Compound, Space group, System, Functional, Remark, Ionization energy [eV], experiment
ordered Mg0.5Zn0.5O (11-20), P3m1, d_slab = 6.6 Å, DFT (PBE), -, 5.81, -
AlScSe3, P3m1, "sheet, layer count 1", rev-vdW-DF2, doubtful, 4.57, -
AsBrSn2, Pmn21, "sheet, 2 ML", rev-vdW-DF2, -, 5.29, -
SSeSi, P3m1, "sheet, 2 ML", r2SCAN+rVV10, doubtful, 6.26, -
SSeW, C2/m, "sheet, 2 ML", PBE+D3(BJ), -, 5.06, -
ordered Sn0.5Ge0.5O2 (0 1 0), Cmmm, d_slab = 10.0 Å, vdW-DF2, -, 7.38, -
tantalum pentoxide (Ta2O5), Cmmm, "(0 1 0) face, d_slab = 6.6 Å", PBE0@PBE, -, 7.24, -
zinc-blende cadmium oxide (1 1 0), -, d_slab = 3.6 Å, DFT (r2SCAN), -, 5.86, -
MgZnHgTe3, Imm2, "(100) surface, 4.5 Å film", DFT (PBE), -, 5.20, -
ordered Ge0.5Si0.5O2 (1 0 0), Cmmm, d_slab = 12.3 Å, DFT (PBE), -, 8.01, -
AlCu2O4Sc (0 1 0), C2/m, d_slab = 4.5 Å, DFT-LDA, -, 4.71, -
rock-salt SnSe, Fm-3m, "(110) surface, 8.4 Å film", DFT (r2SCAN), -, 4.67, "SnSe (orthorhombic (GeS-type, Pnma)): ionisation energy 4.92 eV ((100) face, XPS secondary cut-off)"
silver thiophosphate (Ag3PS4), Pmn21, "(1 0 0) face, d_slab = 7.5 Å", PBE+D3(BJ), -, 5.68, -
GeS2Sb2Te2, -, sheet, DFT (PBEsol), doubtful, 4.91, -
HgN2Sn (11-20), R3m, d_slab = 7.1 Å, DFT (PBE), -, 5.18, -
α-LiAlO2, R-3m, "(11-20) surface, 7.0 Å film", DFT (PBE), -, 5.73, -
PtSSe3Sn, Pm, "sheet, 2 ML", vdW-DF-cx, doubtful, 5.52, -
NaLiS2, C2/m, "(010) surface, 11.4 Å film", DFT-LDA, -, 4.71, -
MgZn2S3, -, "(010) film, about 12 Å thick ({110} on the underlying cubic axes)", DFT (r2SCAN), -, 6.23, -
Cl3Li2Mo6P3, Pm, "sheet, layer count 1", PBE+D3(BJ), doubtful, 4.03, -
ordered AlAs0.8Sb0.2 (11-20), R3m, d_slab = 6.1 Å, revPBE+D3(BJ), -, 5.12, -
ordered CdS0.2Se0.8 (1 0 0), Imm2, d_slab = 6.5 Å, DFT (r2SCAN), -, 5.92, -
Cd3S2Se, Imm2, "(010) surface, 6.3 Å film", DFT (r2SCAN), -, 5.88, -
silver copper sulfide (AgCuS), Cmcm, "(1 0 0) face, d_slab = 7.8 Å", DFT (PBE), -, 5.49, -
rutile germanium dioxide (0 0 1), -, d_slab = 7.2 Å, DFT (PBE), -, 6.84, -
1T-hafnium disulfide, P-3m1, "sheet, 3 ML", DFT-LDA, -, 6.49, -
MoSSe, Pnma, "sheet, 3 layers", HSE06@PBE, -, 5.29, -
ZrSnSe4, Imma, "(110) surface, 5.4 Å film", MS2, -, 5.88, -
CsPbBr3, I4/mcm, "(100) surface, 8.1 Å film", DFT (PBEsol), -, 6.05, CsPbBr3 (Pnma): ionisation energy 5.8 eV (film)
In2N5Sc2Y (0 1 0), Imm2, d_slab = 4.6 Å, PW91, -, 3.94, -
ordered GaTe0.5Se0.5, R3m, "sheet, 4 ML", PBEsol+D3, doubtful, 4.22, -
ordered Si0.5Ge0.5 (11-20), P-3m1, 9.9 Å thick hydrogen-passivated film, DFT (PBE), -, 4.59, -